DFT results

When As$_{2}$CaGa$_{2}$ [P2$_{1}$/c] is calculated with PBE0@PBE, the theoretical minimum direct band gap is 2.402 eV.
We ran GGA-PBEsol on CuAu-type As$_{2}$GaIn (at 4.5 GPa) and found that its theoretical minimum direct band gap is 0.190 eV. Experimentally, Ga0.5In0.5As (alloy, F-43m) at ambient pressure has a band gap of 0.81 eV.
When Pb2TiSnO6 [P4/mmm] is calculated with PBE0, the theoretical minimum direct band gap is 3.778 eV.
When InN$_{2}$Y [P3m1] is calculated with GW (G0W0 from PBE), the theoretical minimum direct band gap is 1.176 eV.
When cubic spinel Ge$_{3}$N$_{4}$ is calculated with HSE06@PBE, the theoretical minimum direct band gap is 3.404 eV.
We ran HSE06@PBE on KLiO$_{6}$Ta$_{2}$ [R3] (at 9 GPa) and found that its theoretical minimum direct band gap is 4.864 eV.
We ran HSE06@PBE on rock-salt ClK and found that its theoretical minimum direct band gap is 6.476 eV. In the lab, it shows a band gap of 8.5 eV.
We ran HSE on GeSi$_{7}$ [Cm] (at 1 GPa) and found that its theoretical minimum direct band gap is 1.537 eV.
We ran rev-vdW-DF2 on C$_{2}$SiTi [P6$_{3}$mc] (on the lattice of HfSiC2) and found that its theoretical minimum direct band gap is 1.198 eV.
We ran HSE on Li$_{2}$O$_{6}$PTa [P4/m] and found that its theoretical minimum direct band gap is 4.302 eV.
We ran GGA-PBE on Sr2ZrHfO6 [Pmm2] and found that its theoretical minimum direct band gap is 3.873 eV.
When GeO$_{2}$ [Pna2$_{1}$] is calculated with HSE06@PBE, the theoretical minimum direct band gap is 5.404 eV. In the lab, GeO2 (rutile, P42/mnm) shows a band gap of 4.68 eV.
We ran RPBE on GeO$_{8}$SiSn$_{2}$ [C2] (-1.5% uniaxial strain along [100]) and found that its theoretical minimum direct band gap is 2.405 eV.
We ran LDA on α-SSn (+3% biaxial strain in the (100) plane, other dimensions held) (remark: doubtful) and found that its theoretical minimum direct band gap is 1.097 eV. In experiments on unstrained SSn (alpha-SSn, orthorhombic Pnma), the smallest direct gap is 1.39 eV (single crystal, 27 K, spectroscopic ellipsometry).
When Cl$_{2}$LiNa [R-3m] is calculated with PBE+D3(BJ)+SOC, the theoretical minimum direct band gap is 5.401 eV.
We ran HSE on B$_{3}$P$_{2}$Sb [Cmc2$_{1}$] and found that its theoretical minimum direct band gap is 1.258 eV.
We ran r2SCAN+rVV10 on ScB5N6 [Amm2] (on the lattice of AlB5N6) and found that its theoretical minimum direct band gap is 1.479 eV.
We ran GGA-PBE on Ga$_{2}$N$_{5}$Sc$_{3}$ [I4/mmm] (on the lattice of Sc3In2N5) (remark: doubtful: the gap is so narrow that the bands may be crossed or inverted) and found that its theoretical minimum direct band gap is 0.070 eV.
When Ge$_{3}$N$_{8}$Si$_{3}$ [Cc] (+4.5% shear strain between [010] and [001]) is calculated with HSE06+D3(BJ), the theoretical minimum direct band gap is 4.957 eV.
When half-Heusler LiNZn is calculated with HSE, the theoretical minimum direct band gap is 2.165 eV. Measurements on it find a band gap of 1.98 eV (photoacoustic spectroscopy).
When CdO$_{4}$Zn$_{3}$ [P3m1] (+4.5% uniaxial strain along [0001]) is calculated with GGA-PBEsol (remark: doubtful: the gap is so narrow that the bands may be crossed or inverted), the theoretical minimum direct band gap is 0.031 eV. When CdO4Zn3 (alloy, P63mc) is measured, the band gap is 2.46 eV (film, near-band-edge luminescence).
We ran PBE0@PBE on CGe$_{2}$O$_{2}$ [I-4m2] (+1% biaxial strain in the (001) plane, other dimensions held) and found that its theoretical minimum direct band gap is 3.410 eV.
When ordered InAl0.5Ga0.5O3 [No. 146] (-3% biaxial strain in the (0001) plane) is calculated with HSE06@PBE, the theoretical minimum direct band gap is 3.766 eV.
We ran revTPSS on ClHNa$_{2}$ [R-3m] and found that its theoretical minimum direct band gap is 4.618 eV.
We ran GGA-PBE on Cl$_{2}$Sr [Pnnm] and found that its theoretical minimum direct band gap is 5.424 eV. In experiments on Cl2Sr (Fm-3m), the band gap is 7.5 eV (Cl K and L2).
When IMgS$_{2}$Sc [I-4m2] (on the lattice of MgScSe2I) is calculated with GW (G0W0 from PBE), the theoretical minimum direct band gap is 3.416 eV.
We ran MS2 on HfO$_{4}$Sn [P4/mmm] and found that its theoretical minimum direct band gap is 1.191 eV.
We ran GGA-PBEsol on AsNSr$_{3}$ [Pnma] (on the lattice of Ca3NAs) and found that its theoretical minimum direct band gap is 0.219 eV.
When xenotime O$_{4}$PY [I4$_{1}$/amd] (+2.25% shear strain between [100] and [001]) is calculated with HSE06@PBE, the theoretical minimum direct band gap is 8.074 eV. As measured, unstrained O4PY (I41/amd) has an optical gap of 8.55 eV (powder, 7 K, exciton peak in VUV luminescence excitation spectrum).
We ran LDA on GaLiO$_{2}$ [P4$_{1}$2$_{1}$2] (on the lattice of LiAlO2) and found that its theoretical minimum direct band gap is 3.543 eV. Experiment gives unstrained GaLiO2 (Pna21) a band gap of 5.6 eV (powder, optical band gap).
We ran HSE06@PBE on O$_{2}$SeY$_{2}$ [I4/mmm] and found that its theoretical minimum direct band gap is 3.627 eV.
When Ge$_{5}$Si [P-3m1] (-2% biaxial strain in the (0001) plane) is calculated with LDA (remark: doubtful: the gap is so narrow that the bands may be crossed or inverted), the theoretical minimum direct band gap is 0.359 eV.